PdCaO2 (C2/m) | a learned potential, on a structure that the potential relaxed and DFT didn't | volume by a learned potential, on a structure that it relaxed and DFT didn't: 12.92 Å³ per atom | formation energy by a learned potential, on a structure that it relaxed and DFT didn't: -1.915 eV per atom | energy above rivals by a learned potential, on a structure that it relaxed and DFT didn't: 86 meV per atom
TlSeIO7 (P-1) | a learned potential, on a structure that the potential relaxed and DFT didn't | volume by a learned potential, on a structure that it relaxed and DFT didn't: 15.04 Å³ per atom | formation energy by a learned potential, on a structure that it relaxed and DFT didn't: -0.598 eV per atom | energy above rivals by a learned potential, on a structure that it relaxed and DFT didn't: 14 meV per atom
Pd2Hf15Ge9 (P6_3/mmc) | a learned potential, on a structure that the potential relaxed and DFT didn't | volume by a learned potential, on a structure that it relaxed and DFT didn't: 18.54 Å³ per atom | formation energy by a learned potential, on a structure that it relaxed and DFT didn't: -0.716 eV per atom | energy above rivals by a learned potential, on a structure that it relaxed and DFT didn't: 75 meV per atom
GaNaGeO4 (R3) | a learned potential, on a structure that the potential relaxed and DFT didn't | volume by a learned potential, on a structure that it relaxed and DFT didn't: 13.98 Å³ per atom | formation energy by a learned potential, on a structure that it relaxed and DFT didn't: -2.138 eV per atom | energy above rivals by a learned potential, on a structure that it relaxed and DFT didn't: 12 meV per atom
Cu2Sr3O6 (R-3c) | a learned potential, on a structure that the potential relaxed and DFT didn't | volume by a learned potential, on a structure that it relaxed and DFT didn't: 12.73 Å³ per atom | formation energy by a learned potential, on a structure that it relaxed and DFT didn't: -1.925 eV per atom | energy above rivals by a learned potential, on a structure that it relaxed and DFT didn't: 131 meV per atom
TiClF3 (I4_1/a) | a learned potential, on a structure that the potential relaxed and DFT didn't | volume by a learned potential, on a structure that it relaxed and DFT didn't: 19.60 Å³ per atom | formation energy by a learned potential, on a structure that it relaxed and DFT didn't: -3.002 eV per atom | energy above rivals by a learned potential, on a structure that it relaxed and DFT didn't: 32 meV per atom
Bi2Ba2O5 (P2_1/c) | a learned potential, on a structure that the potential relaxed and DFT didn't | volume by a learned potential, on a structure that it relaxed and DFT didn't: 17.64 Å³ per atom | formation energy by a learned potential, on a structure that it relaxed and DFT didn't: -2.073 eV per atom | energy above rivals by a learned potential, on a structure that it relaxed and DFT didn't: 29 meV per atom
Re2TaC2 (R-3m) | a learned potential, on a structure that the potential relaxed and DFT didn't | volume by a learned potential, on a structure that it relaxed and DFT didn't: 11.39 Å³ per atom | formation energy by a learned potential, on a structure that it relaxed and DFT didn't: -0.161 eV per atom | energy above rivals by a learned potential, on a structure that it relaxed and DFT didn't: 161 meV per atom
Ta4O9 (C2/c) | a learned potential, on a structure that the potential relaxed and DFT didn't | volume by a learned potential, on a structure that it relaxed and DFT didn't: 11.77 Å³ per atom | formation energy by a learned potential, on a structure that it relaxed and DFT didn't: -2.975 eV per atom | energy above rivals by a learned potential, on a structure that it relaxed and DFT didn't: 22 meV per atom
Ta4HfSb4 (I4/m) | a learned potential, on a structure that the potential relaxed and DFT didn't | volume by a learned potential, on a structure that it relaxed and DFT didn't: 21.07 Å³ per atom | formation energy by a learned potential, on a structure that it relaxed and DFT didn't: -0.273 eV per atom | energy above rivals by a learned potential, on a structure that it relaxed and DFT didn't: 89 meV per atom
PdBiTe (P6_3/mmc) | a learned potential, on a structure that the potential relaxed and DFT didn't | volume by a learned potential, on a structure that it relaxed and DFT didn't: 24.49 Å³ per atom | formation energy by a learned potential, on a structure that it relaxed and DFT didn't: -0.076 eV per atom | energy above rivals by a learned potential, on a structure that it relaxed and DFT didn't: 293 meV per atom
BaLaZr3Ru2PbS (P4/nmm) | a learned potential, on a structure that the potential relaxed and DFT didn't | volume by a learned potential, on a structure that it relaxed and DFT didn't: 24.59 Å³ per atom | formation energy by a learned potential, on a structure that it relaxed and DFT didn't: -0.997 eV per atom | energy above rivals by a learned potential, on a structure that it relaxed and DFT didn't: 47 meV per atom
Sc4N2SBr (P-6m2) | a learned potential, on a structure that the potential relaxed and DFT didn't | volume by a learned potential, on a structure that it relaxed and DFT didn't: 14.81 Å³ per atom | formation energy by a learned potential, on a structure that it relaxed and DFT didn't: -1.824 eV per atom | energy above rivals by a learned potential, on a structure that it relaxed and DFT didn't: 115 meV per atom
RuZr2LaTe (P4/nmm) | a learned potential, on a structure that the potential relaxed and DFT didn't | volume by a learned potential, on a structure that it relaxed and DFT didn't: 23.37 Å³ per atom | formation energy by a learned potential, on a structure that it relaxed and DFT didn't: -0.833 eV per atom | energy above rivals by a learned potential, on a structure that it relaxed and DFT didn't: 160 meV per atom
Cu3Ba (Pmmn) | a learned potential, on a structure that the potential relaxed and DFT didn't | volume by a learned potential, on a structure that it relaxed and DFT didn't: 21.24 Å³ per atom | formation energy by a learned potential, on a structure that it relaxed and DFT didn't: 0.002 eV per atom | energy above rivals by a learned potential, on a structure that it relaxed and DFT didn't: 24 meV per atom
VB2 (vanadium diboride) (I4_1/amd) | a learned potential, on a structure that the potential relaxed and DFT didn't | volume by a learned potential, on a structure that it relaxed and DFT didn't: 7.75 Å³ per atom | formation energy by a learned potential, on a structure that it relaxed and DFT didn't: -0.710 eV per atom | energy above rivals by a learned potential, on a structure that it relaxed and DFT didn't: 12 meV per atom; vs experimental value: VB2 (P6/mmm): volume 7.82 Å³/atom (diffraction), formation enthalpy -203.76 kJ/mol, or -0.70394 eV/atom (298 K)
YSeCl (Pca2_1) | a learned potential, on a structure that the potential relaxed and DFT didn't | volume by a learned potential, on a structure that it relaxed and DFT didn't: 25.55 Å³ per atom | formation energy by a learned potential, on a structure that it relaxed and DFT didn't: -2.336 eV per atom | energy above rivals by a learned potential, on a structure that it relaxed and DFT didn't: 59 meV per atom
CaLaMgAlO5 (C2) | a learned potential, on a structure that the potential relaxed and DFT didn't | volume by a learned potential, on a structure that it relaxed and DFT didn't: 12.61 Å³ per atom | formation energy by a learned potential, on a structure that it relaxed and DFT didn't: -3.396 eV per atom | energy above rivals by a learned potential, on a structure that it relaxed and DFT didn't: 120 meV per atom
VTiB2C (R3m) | a learned potential, on a structure that the potential relaxed and DFT didn't | volume by a learned potential, on a structure that it relaxed and DFT didn't: 8.66 Å³ per atom | formation energy by a learned potential, on a structure that it relaxed and DFT didn't: -0.791 eV per atom | energy above rivals by a learned potential, on a structure that it relaxed and DFT didn't: 51 meV per atom
In7Cu5 (P4/mbm) | a learned potential, on a structure that the potential relaxed and DFT didn't | volume by a learned potential, on a structure that it relaxed and DFT didn't: 19.67 Å³ per atom | formation energy by a learned potential, on a structure that it relaxed and DFT didn't: 0.161 eV per atom | energy above rivals by a learned potential, on a structure that it relaxed and DFT didn't: 215 meV per atom
TiCl3F (I41/a) | a learned potential, on a structure that the potential relaxed and DFT didn't | volume by a learned potential, on a structure that it relaxed and DFT didn't: 22.94 Å³ per atom | formation energy by a learned potential, on a structure that it relaxed and DFT didn't: -2.122 eV per atom | energy above rivals by a learned potential, on a structure that it relaxed and DFT didn't: 42 meV per atom
ZrTe (zirconium monotelluride) (P-3m1) | a learned potential, on a structure that the potential relaxed and DFT didn't | volume by a learned potential, on a structure that it relaxed and DFT didn't: 25.06 Å³ per atom | formation energy by a learned potential, on a structure that it relaxed and DFT didn't: -0.912 eV per atom | energy above rivals by a learned potential, on a structure that it relaxed and DFT didn't: 160 meV per atom; vs experimental value: ZrTe (P-6m2): volume 23.63 Å³/atom (diffraction)
K2Pt3P3 (P63/mcm) | a learned potential, on a structure that the potential relaxed and DFT didn't | volume by a learned potential, on a structure that it relaxed and DFT didn't: 24.65 Å³ per atom | formation energy by a learned potential, on a structure that it relaxed and DFT didn't: -0.437 eV per atom | energy above rivals by a learned potential, on a structure that it relaxed and DFT didn't: 148 meV per atom
V2Sc2C3 (C2/m) | a learned potential, on a structure that the potential relaxed and DFT didn't | volume by a learned potential, on a structure that it relaxed and DFT didn't: 12.20 Å³ per atom | formation energy by a learned potential, on a structure that it relaxed and DFT didn't: -0.567 eV per atom | energy above rivals by a learned potential, on a structure that it relaxed and DFT didn't: 45 meV per atom